According to DFT (PBE), PbMgSe2 in P3m1 has a V/N of 33.0 Å3/atom.

At the DFT (PBEsol) level, cubic V4GaSe8 shows a V/N of 19.5 Å3/atom. As measured, it has a volume of 20.02 Å³/atom (diffraction).

According to DFT (PBEsol), NbWAl6 in P4/mmm (at 16 GPa) has a V/N of 13.9 Å3/atom.

According to PET-MAD-S 1.6 (machine-learned potential), ZrRuC in P-62m has a V/N of 12.6 Å3/atom.

At the SevenNet-l3i5+D3(BJ) (machine-learned potential) level, PbSiP2 in P3m1 (+1.6% biaxial strain in the (0001) plane) shows a V/N of 25.2 Å3/atom.

According to MACE-MPA-0+D3(BJ) (machine-learned potential), AgH4AsO4 in P2/m has a V/N of 10.2 Å3/atom.

At the PBE+D3(BJ) level, BiSb3Te6 in Pm (-1% uniaxial strain along [010]) shows a V/N of 31.9 Å3/atom.

At the r2SCAN meta-GGA level, TaGe in F-43m shows a V/N of 24.7 Å3/atom.

According to DFT (PBEsol), half-Heusler TiNiSn in F-43m has a V/N of 16.9 Å3/atom. When it is measured, the volume is 17.44 Å³/atom (diffraction).

At the DFT-LDA level, CoN in F-43m (-2.4% uniaxial strain along [111]) shows a V/N of 9.0 Å3/atom.

According to Stillinger-Weber (force field), CdS in P63mc has a V/N of 24.8 Å3/atom. Measurements on CdS (F-43m) find a volume of 24.81 Å³/atom (diffraction).

According to rev-vdW-DF2, CdP2SnS6 in R-3 (R-3 order with 100% unlike pairs) has a V/N of 23.2 Å3/atom.

According to DFT (PBE), VO2 in I4/m (at 15 GPa) has a V/N of 10.7 Å3/atom. Experiment gives VO2 (P21/c) at ambient pressure a volume of 9.84 Å³/atom (diffraction).

According to PBE+rVV10L, hexagonal BN (-4.5% biaxial strain in the (0001) plane) has a V/N of 8.5 Å3/atom. In the lab, unstrained BN (P63/mmc) shows a volume of 9.04 Å³/atom (diffraction).

According to DFT (PBEsol), Ni2Cu in I4/mmm (+1% biaxial strain in the (001) plane) has a V/N of 10.7 Å3/atom.

At the PET-OMat-S (machine-learned potential) level, NiSi in F-43m (at 12 GPa) shows a V/N of 15.3 Å3/atom. As measured, NiSi (Pnma) at ambient pressure has a volume of 12.10 Å³/atom (diffraction).

According to PET-OMAD-S (machine-learned potential), V5HfCN5 in P3m1 has a V/N of 9.0 Å3/atom.

At the MACE-MPA-0 (machine-learned potential) level, TiW in Cmmm (-2% biaxial strain in the (001) plane) shows a V/N of 15.7 Å3/atom.

At the PBE+D3(BJ) level, ordered W0.5Mo0.5Se2 in Pmmn (-0.5% biaxial strain in the (010) plane) shows a V/N of 19.7 Å3/atom.

At the DFT (PBE) level, W2Ru in P-3m1 shows a V/N of 15.5 Å3/atom.

At the DFT (PBEsol) level, ordered W0.5Mo0.5N in Imm2 (-0.8% biaxial strain in the (010) plane) shows a V/N of 9.8 Å3/atom.

According to PET-OMat-S (machine-learned potential), HfCoNiSi2 in Cmme has a V/N of 13.4 Å3/atom.

According to PBEsol+D3(BJ), Ga6AlP2As5 in Cm has a V/N of 21.8 Å3/atom.

At the PET-MAD-S 1.6+D3(BJ) (machine-learned potential) level, 4H-SiC (-3% uniaxial strain along [0001]) shows a V/N of 10.0 Å3/atom. As measured, unstrained SiC (R3m) has a volume of 10.36 Å³/atom (diffraction).